Benchmark for Na2LiAlH6 (Fm-3m)

### Density
| source | value | notes |
|---|---|---|
| DFT (PBEsol) | 1.479 g/cm³ | calculated |
| DFT (PBE) | 1.44 g/cm³ | calculated |
| r2SCAN meta-GGA | 1.47 g/cm³ | calculated |
| HSE06 hybrid DFT | 1.47 g/cm³ | calculated |
| r2SCAN+rVV10 | 1.49 g/cm³ | calculated |
| lab | 1.405 g/cm³ | - |

### Lattice constant a
| source | value | notes |
|---|---|---|
| DFT (PBEsol) | 7.281 Å | calculated |
| r2SCAN meta-GGA | 7.264 Å | calculated |
| lab | 7.385 Å | cubic perovskite |
| lab | 7.406 Å | cubic elpasolite, powder, synchrotron XRD |